DFT results

SCAN0 predicts that In2SbBi in P-4m2 (remark: doubtful: the k-mesh, or the interpolation on it, may be too coarse) has a calculated band gap of 0.66 eV.

HISS gives AlGa₅P₃N₃ in P3m1, No. 156 a calculated band gap of 0.15 eV.

r²SCAN gives In₃Sc₂AlN₆ in P3m1, No. 156 a mean atomic volume of 11.5 Å3/atom.

HSE06+D3(BJ) predicts that TiHf₂Se₃S₃ in P1, No. 1 has a calculated lowest direct band-gap energy E_dir of 1.498 eV.

r²SCANh gives In₂S₃ in R3̄c, No. 167 (-2% biaxial strain in the (11-20) plane) a calculated lowest direct band-gap energy E_dir of 1.953 eV. In experiments on unstrained In2S3 (β, I41/amd), the smallest direct gap is 2.03 eV (300 K, optical).

rVV10 gives SnGeTe3 in P-31m a formation energy per atom of -0.13 eV atom⁻¹.

r²SCAN gives Zr₃Sb₂O₃ in Cmcm, No. 63 a formation energy per atom of -1.92 eV atom⁻¹.

r²SCAN gives Pd₂Co₃La in Cmmm, No. 65 a lowest zone-centre optic mode frequency (negative when imaginary) of 69.20 1/cm.

MACE-MPA-0 (machine-learned potential) predicts that Ni3PtAu4 in R-3m has a second-order elastic constant C44 of 49.97 GPa, a highest phonon frequency at q = 0 for the cell used in the calculation of 202.1 1/cm, a mixing energy relative to PtAu and NiAu in the R3̄m structure of -5.266 meV atom⁻¹, a polycrystalline Poisson's ratio ν (Hill average) of 0.367, a polycrystalline longitudinal sound velocity of 3.784 km s⁻¹ and a transverse acoustic velocity vT in polycrystalline form of 1.733 km s⁻¹.

PET-MAD-S 1.6 (machine-learned potential) predicts that HfTlKF₆ in P312, No. 149 has a formation energy per atom of -3.40 eV atom⁻¹.

r²SCAN predicts that wurtzite CdTe in P63mc has a mean atomic volume of 35.3 Å3/atom. As measured, CdTe (F-43m) has a volume of 34.01 Å³/atom (diffraction).

r²SCAN+SOC predicts that Zn₂SnMgTe₄ in C2/m, No. 12 (remark: doubtful: it includes the strain energy of another functional's geometry) has a formation energy per atom of -0.40 eV atom⁻¹.

r²SCAN+D3(BJ) gives VF₂Cl₂ in P2/c, No. 13 (at 3 GPa) (remark: doubtful: two programs disagree under rVV10) a b of 7.273 Å, a minimum first-shell coordination distance d_min of F of 1.869 Å and a maximum distance from F to its first-shell neighbors of 1.869 Å.

PBEsol gives LiNi2P2 in I4/mmm (+4.5% biaxial strain in the (001) plane) a lowest zone-centre optic mode frequency (negative when imaginary) of 116.4 1/cm.

HSE06 predicts that MgCu₂GeSe₄ in I4̄, No. 82 has a mean atomic volume of 22.9 Å3/atom.

PBEsol predicts that PbRa₂BaF₈ in P4/mmm, No. 123 has a me* of 1.04 m_0.

HISS predicts that TaNb₅AsBi₅ in Imm2, No. 44 has a calculated band gap of 0.00 eV.

rVV10 predicts that MoNbSeTe₃ in P3m1, No. 156 (remark: without LO-TO splitting) has a highest phonon wavenumber at q = 0 (without LO–TO splitting) of 265 1/cm.

PBEsol predicts that Sc2CS in R3m (+2% biaxial strain in the (0001) plane, other dimensions held) has a lowest zone-centre optic mode frequency (negative when imaginary) of 200.2 1/cm.

SCAN predicts that Ag₃ScMg₄ in Im3̄m, No. 229 (remark: doubtful: it includes the strain energy of another functional's geometry) has a formation energy per atom of -0.11 eV atom⁻¹.

r²SCAN gives CdMg₂O₃ in P3̄m1, No. 164 a lowest zone-centre optic mode frequency (negative when imaginary) of 133.4 1/cm, an average κL at 300 K of 10.74 W m-1 K-1, a phonon thermal conductivity perpendicular to the c-axis at 300 K of 11.95 W m-1 K-1 and a mean κ_lat of the monoisotopic crystal at T = 300 K of 11.10 W m-1 K-1.

HSE06+D3(BJ) gives AlTe in R3̄m, No. 166 (-0.75% biaxial strain in the (0001) plane) a calculated band gap of 1.61 eV.

PBEsol predicts that KBC in P6₃/mmc, No. 194 has an isotropic shear modulus μ (Hill approximation) of 102.1 GPa, an isotropic Young's modulus in the Voigt–Reuss–Hill (VRH) scheme of 241.1 GPa, a second-order elastic constant C11 of 392.2 GPa, a second-order elastic constant C12 of 65.67 GPa, a second-order elastic constant C13 of -0.35 GPa and a second-order elastic constant C33 of 257.6 GPa.

r²SCAN predicts that Sc4Zn3AgSn4 in Imm2 has a mean atomic volume of 20.1 Å3/atom.

r²SCAN gives AlGaSb₂ in P4̄m2, No. 115 a cell length a of 4.360 Å, a lattice parameter c of 6.148 Å, a ρ of 4.834 g cm⁻³, a mean NN distance of 2.665 Å and a shortest Ga–X distance (X any atom) of 2.663 Å.

WC gives Sn₂Rh in I4/mcm, No. 140 (+2% biaxial strain in the (001) plane) a density of electronic states g(E) within roughly 0.2 eV on either side of the Fermi level of 0.406 states/eV per atom.

rMS-RPBEl predicts that PtWHf₂ in Fm3̄m, No. 225 has a mean atomic volume of 17.7 Å3/atom.

MACE-MPA-0+D3(BJ) (machine-learned potential) gives PtSnS₃Se in Cm, No. 8 a bulk modulus K of 52 GPa.

rVV10 gives HfTiPtSe6 in P3m1 (remark: without LO-TO splitting) a highest phonon wavenumber at q = 0 (without LO–TO splitting) of 260 1/cm.

r²SCAN+SOC gives Ti3Te in Pm-3m a density of electronic states g(E) within roughly 0.2 eV on either side of the Fermi level of 1.231 states/eV per atom.

WC gives NbTa₂CN₂ in Cm, No. 8 a density of electronic states g(E) within roughly 0.2 eV on either side of the Fermi level of 0.458 states/eV per atom.

r²SCAN+rVV10 predicts that V₂CN in Amm2, No. 38 (on the lattice of Ta2CN) has a density of electronic states g(E) within roughly 0.4 eV on either side of the Fermi level of 0.552 states/eV per atom.